First-principles data

Ni2In-type MnCoGe; TM; density of states within about 0.2 eV of the Fermi level: 0.784 states/eV per atom; spin polarisation near the Fermi level: -18.26 %; largest spin moment on one atom: 3.198 μB; vs experiment: ordered moment 2.4 μB (hexagonal Ni2In-type, for Mn, NMR)
ordered VW0.5Mo0.5 (space group Fm-3m); v2-sregTM; density of states within about 0.2 eV of the Fermi level: 0.788 states/eV per atom; mean Fermi velocity: 5.785 10⁵ m/s
Y6Mg2AlIn3 (space group I4mm), on the lattice of Y6Zn2AlIn3; DFT-PBEsol (remark: without LO-TO splitting); highest zone-center phonon: 255 cm⁻¹
Rb2SrCdCl6 (space group Fm-3m), on the lattice of Cs2SrCdCl6; DFT-PBEsol (remark: without LO-TO splitting); highest zone-center phonon: 283 cm⁻¹